| formula | symmetry | system | measured | theory | result |
|---|---|---|---|---|---|
| tetragonal lead molybdenum tungsten oxide (Pb2MoWO8) | No. 82 | lattice parameters set to Ba2MoWO8 values | - | B1WC | calculated direct gap E_g,dir 4.654 eV |
| monoclinic lanthanum scandium gallium oxide (La2ScGaO6) | No. 12 | - | - | r2SCAN | calculated direct gap E_g,dir 4.741 eV |
| trigonal magnesium orthosilicate (Mg2SiO4) | No. 164 | [1-100] axis strained uniaxially by -0.75% | unstrained Mg2SiO4 (forsterite, Pnma): band gap 8.7 eV (300 K, normal-incidence specular reflectance) | HSE06 | calculated direct gap E_g,dir 6.655 eV; median photon energy of the optical transitions 14.38 eV |
| ZnI2 | - | sheet | - | LDA | calculated direct gap E_g,dir 2.244 eV |
| trigonal In4Ga2Se5S | No. 156 | [1-100] axis strained uniaxially by +1.2% | - | BLYP+D3(BJ) | calculated direct gap E_g,dir 0.487 eV |
| Ca3LuNP2 | Immm | - | - | HSE06 | calculated direct gap E_g,dir 1.533 eV |
| rhombohedral cadmium hafnium titanium oxide (Cd2HfTiO6) | No. 146 | [0001] axis strained uniaxially by -3% | - | DSH | calculated direct gap E_g,dir 5.635 eV |
| triclinic C12H14Cl2N2O8 | No. 2 | - | - | HSE06+D3 | calculated direct gap E_g,dir 4.775 eV |
| tetragonal MgAu2SiS4 | No. 121 | - | - | N12 | calculated direct gap E_g,dir 0.974 eV |
| monoclinic CH7N7O4 | No. 7 | (001)-plane biaxial strain: +1.5%, cell clamped out of plane | - | B3LYP | calculated direct gap E_g,dir 4.330 eV |
| NaCuCdS2 | P3m1 | at 4.5 GPa | - | HSE06 | calculated direct gap E_g,dir 1.466 eV |
| cubic cesium fluorosilicate (Cs2SiF6) | No. 225 | (111) biaxial strain, ε = +2% | - | r2SCAN | calculated direct gap E_g,dir 7.983 eV |
| rhombohedral Ga3AlN3P | No. 160 | (0001)-plane biaxial strain: -1.5%, cell clamped out of plane | - | B3PW91 | calculated direct gap E_g,dir 1.284 eV |
| rhombohedral magnesium lead mercury telluride (Mg2PbHg2Te5) | No. 160 | - | - | r²SCAN0 | calculated direct gap E_g,dir 1.576 eV |
| monoclinic Pb2HgS2Br2 | No. 12 | - | - | r²SCAN+rVV10 | calculated direct gap E_g,dir 2.532 eV |
| Mg2HgZn2Te5 | R3m | - | - | r2SCAN | calculated direct gap E_g,dir 0.970 eV |
| orthorhombic fluorine (F) | No. 64 | under 4 GPa | - | r2SCAN | calculated direct gap E_g,dir 3.613 eV |
| rhombohedral MgCdSSe | No. 160 | [0001] axis strained uniaxially by +1.5% | - | DD-r²SCANH | calculated direct gap E_g,dir 2.823 eV |
| monoclinic C20H8N2S4 | No. 14 | - | - | LDA | calculated direct gap E_g,dir 1.926 eV |
| Gd2S3-type Y2O3 | Pnma | at 10 GPa | Y2O3 (bixbyite, Ia-3) at ambient pressure: band gap 5.5 eV | EV93 | calculated direct gap E_g,dir 3.017 eV |
| monoclinic strontium gold oxide (SrAuO2) | No. 12 | [010] axis strained uniaxially by -1% | - | r²SCAN0 | calculated direct gap E_g,dir 4.046 eV |
| trigonal WMo2S2Se4 | No. 156 | - | - | HSEsol | calculated direct gap E_g,dir 1.397 eV |
| KHgF3 | Pm-3m | - | - | PBEsol+D3 | calculated direct gap E_g,dir 3.378 eV |
| trigonal Ga3AlSe3S | No. 156 | - | - | TPSSh | calculated direct gap E_g,dir 2.046 eV; median photon energy of the optical transitions 5.868 eV |